First-principles data

As measured, V2O5 (Pmmn) has a = 11.51, c = 4.37 Å (single crystal, on the paper's own axes). As measured, unstrained V2O5 (Pmmn) has a density of 3.32 g/cm³ (293 K). Calculations on orthorhombic vanadium pentoxide (Pmmn) (uniaxial strain ∥ [010]: +3%) with r²SCAN yield a cell length a of 3.498 Å, a b lattice parameter of 11.87 Å, a c-axis lattice parameter of 4.268 Å, a mass density of 3.409 g cm⁻³, a ⟨d$_{NN}$⟩ of 1.686 Å and a d$_{min}$(V–first shell) of 1.576 Å.
Calculations on CuIr$_{3}$ (Pmmm) with r²SCAN yield a cell length a of 2.710 Å, a b lattice parameter of 3.766 Å, a c-axis lattice parameter of 5.343 Å, a mass density of 19.50 g cm⁻³ and a ⟨d$_{NN}$⟩ of 2.649 Å.
Measurements on FeAsS (P21/c) find a = 5.761, b = 5.684, c = 5.767 Å (single crystal, 298 K, single-crystal X-ray diffraction, on the paper's own axes). Measurements on FeAsS (arsenopyrite, P21/c) at ambient pressure find a density of 6.07 g/cm³. With r²SCAN, we obtain for arsenopyrite (iron arsenic sulfide) (4.5 GPa) a cell length a of 5.645 Å, a b lattice parameter of 5.594 Å, a c-axis lattice parameter of 5.665 Å, a mass density of 6.514 g cm⁻³, a ⟨d$_{NN}$⟩ of 2.225 Å and a d$_{min}$(Fe–first shell) of 2.163 Å.
Calculations on AlAs$_{3}$BGa (Imm2) with r²SCAN yield a cell length a of 3.766 Å, a b lattice parameter of 3.782 Å, a c-axis lattice parameter of 16.52 Å, a mass density of 4.688 g cm⁻³ and a ⟨d$_{NN}$⟩ of 2.301 Å.
With r2SCAN+rVV10, we obtain for MoNbSeTe$_{3}$ (P3m1) a cell length a of 3.562 Å, a c-axis lattice parameter of 13.86 Å, a mass density of 7.095 g cm⁻³ and a ⟨d$_{NN}$⟩ of 2.697 Å.
Calculations on In$_{2}$IrRh (Fm$\bar{3}$m) with r²SCAN yield a cell length a of 6.430 Å, a mass density of 13.11 g cm⁻³ and a ⟨d$_{NN}$⟩ of 2.784 Å.
With r²SCAN, we obtain for MgY2F8 (C2/m) (-1.5% uniaxial strain along [010]) a cell length a of 9.396 Å, a b lattice parameter of 6.909 Å, a c-axis lattice parameter of 4.573 Å, a mass density of 4.176 g cm⁻³, a ⟨d$_{NN}$⟩ of 2.041 Å and a d$_{min}$(Mg–first shell) of 1.897 Å.
Experimentally, unstrained GeSe2 (I-42d) has a = 5.731, c = 9.691 Å (powder X-ray diffraction). Experimentally, unstrained GeSe2 (amorphous) has a density of 4.22 g/cm³. Calculations on GeSe2 (I-42d) (+1.5% biaxial strain in the (110) plane) with r²SCAN yield a cell length a of 5.960 Å, a c-axis lattice parameter of 9.673 Å, a mass density of 4.458 g cm⁻³, a ⟨d$_{NN}$⟩ of 2.374 Å, a d$_{min}$(Ge–first shell) of 2.374 Å and a maximum distance from Ge to its first-shell neighbors of 2.377 Å.
Calculations on Al$_{2}$GaN$_{3}$ (P3m1) (under biaxial strain of -1% in the (0001) plane) with r²SCAN yield a cell length a of 3.090 Å, a c-axis lattice parameter of 7.676 Å, a mass density of 4.337 g cm⁻³, a ⟨d$_{NN}$⟩ of 1.890 Å, a d$_{min}$(Ga–first shell) of 1.919 Å and a maximum distance from Ga to its first-shell neighbors of 1.957 Å.
With r²SCAN, we obtain for Mg6GaAl (P4/mmm) a cell length a of 4.336 Å, a c-axis lattice parameter of 8.674 Å, a mass density of 2.470 g cm⁻³ and a ⟨d$_{NN}$⟩ of 3.059 Å.
With r²SCAN, we obtain for Co$_{6}$LuScTi$_{4}$ (I4/mmm) (2.5 GPa) a cell length a of 4.278 Å, a c-axis lattice parameter of 18.51 Å, a mass density of 7.501 g cm⁻³, a ⟨d$_{NN}$⟩ of 2.580 Å, a d$_{min}$(Co–first shell) of 2.518 Å and a maximum distance from Co to its first-shell neighbors of 3.025 Å.
With r²SCAN, we obtain for CdHg$_{2}$In$_{3}$S$_{3}$Sb$_{3}$ (Cm) a cell length a of 7.735 Å, a b lattice parameter of 13.42 Å, a c-axis lattice parameter of 7.579 Å, a mass density of 5.920 g cm⁻³, a ⟨d$_{NN}$⟩ of 2.613 Å and an angle β between the conventional lattice vectors a and c of 109.8 °.
As measured, CuGaSe4Si (tetragonal) has a density of 4.74 g/cm³. Calculations on CuGaSe$_{4}$Si (I$\bar{4}$) with r²SCAN yield a cell length a of 5.628 Å, a c-axis lattice parameter of 10.28 Å, a mass density of 4.866 g cm⁻³ and a ⟨d$_{NN}$⟩ of 2.331 Å.
Experiment gives unstrained Bi2Se2Te (tetradymite structure, R-3m) a density of 7.94 g/cm³ (from X-ray cell). Experiment gives unstrained Bi2Se2Te (tetradymite-type, R-3m) a = 4.183, c = 29.137 Å. Calculations on skippenite (Bi$_{2}$Se$_{2}$Te) (under biaxial strain of -0.75% in the (0001) plane) with r2SCAN+D3(BJ) yield a cell length a of 4.201 Å, a c-axis lattice parameter of 30.06 Å, a mass density of 7.627 g cm⁻³, a ⟨d$_{NN}$⟩ of 2.935 Å, a d$_{min}$(Bi–first shell) of 2.862 Å and a maximum distance from Bi to its first-shell neighbors of 3.227 Å.
In the lab, Ac2O3 (P-3m1) at ambient pressure shows a density of 9.19 g/cm³ (printed as specific gravity). In the lab, Ac2O3 (hexagonal La2O3 type, P-3m1) at ambient pressure shows a = 4.07, c = 6.29 Å (X-ray diffraction). Calculations on Ac2O3 (P-3m1) (at 4 GPa) with HSE yield a cell length a of 4.051 Å, a c-axis lattice parameter of 6.171 Å, a mass density of 9.506 g cm⁻³, a ⟨d$_{NN}$⟩ of 2.505 Å, a d$_{min}$(O–first shell) of 2.437 Å and a maximum distance from O to its first-shell neighbors of 2.779 Å.
With GGA-PBEsol, we obtain for Cl$_{3}$InTl (R3) (under biaxial strain of -0.75% in the (0001) plane) a cell length a of 7.495 Å, a c-axis lattice parameter of 19.19 Å, a mass density of 4.543 g cm⁻³, a ⟨d$_{NN}$⟩ of 2.706 Å, a d$_{min}$(Cl–first shell) of 2.517 Å and a maximum distance from Cl to its first-shell neighbors of 2.556 Å.
Calculations on CuSn4 (Ccce) (-2% uniaxial strain along [010]) with GGA-PBEsol yield a cell length a of 6.325 Å, a b lattice parameter of 11.58 Å, a c-axis lattice parameter of 6.322 Å, a mass density of 7.721 g cm⁻³, a ⟨d$_{NN}$⟩ of 2.746 Å and a d$_{min}$(Cu–first shell) of 2.746 Å.
Calculations on Be$_{2}$Se$_{5}$Zn$_{3}$ (R3m) with HSE yield a cell length a of 3.875 Å, a c-axis lattice parameter of 47.76 Å, a mass density of 4.885 g cm⁻³ and a ⟨d$_{NN}$⟩ of 2.333 Å.
With r²SCAN, we obtain for ClO$_{6}$PtRb (P312) a cell length a of 4.896 Å, a c-axis lattice parameter of 6.347 Å, a mass density of 5.193 g cm⁻³, a ⟨d$_{NN}$⟩ of 1.867 Å, a d$_{min}$(Pt–first shell) of 1.985 Å and a maximum distance from Pt to its first-shell neighbors of 1.985 Å.
With HSE, we obtain for Al$_{2}$In$_{3}$P$_{4}$Sb (Imm2) (uniaxial strain ∥ [100]: -0.8%) a cell length a of 4.093 Å, a b lattice parameter of 4.152 Å, a c-axis lattice parameter of 29.43 Å, a mass density of 4.276 g cm⁻³, a ⟨d$_{NN}$⟩ of 2.487 Å and a d$_{min}$(In–first shell) of 2.541 Å.
Calculations on InAlMo2O8 (P-3m1) (+1% biaxial strain in the (0001) plane) with r²SCAN yield a cell length a of 5.629 Å, a c-axis lattice parameter of 7.136 Å, a mass density of 3.915 g cm⁻³, a ⟨d$_{NN}$⟩ of 1.866 Å, a d$_{min}$(O–first shell) of 1.720 Å and a maximum distance from O to its first-shell neighbors of 1.899 Å.
Calculations on Hg$_{4}$S$_{5}$Zn (R3m) with r²SCAN yield a cell length a of 4.100 Å, a c-axis lattice parameter of 50.83 Å, a mass density of 6.921 g cm⁻³ and a ⟨d$_{NN}$⟩ of 2.484 Å.
With r²SCAN, we obtain for AlCOSc (P6$_{3}$mc) a cell length a of 3.244 Å, a c-axis lattice parameter of 10.18 Å, a mass density of 3.578 g cm⁻³ and a ⟨d$_{NN}$⟩ of 1.949 Å.
As measured, YAl (Pm-3m) has a = 3.754 Å (CsCl type, 298 K). As measured, YAl (Cmcm) has a density of 3.921 g/cm³ (X-ray density). With r²SCAN, we obtain for YAl (Pm-3m) a cell length a of 3.601 Å, a mass density of 4.120 g cm⁻³, a ⟨d$_{NN}$⟩ of 3.119 Å and an average bond length from Y to its 8 closest atoms of 3.119 Å.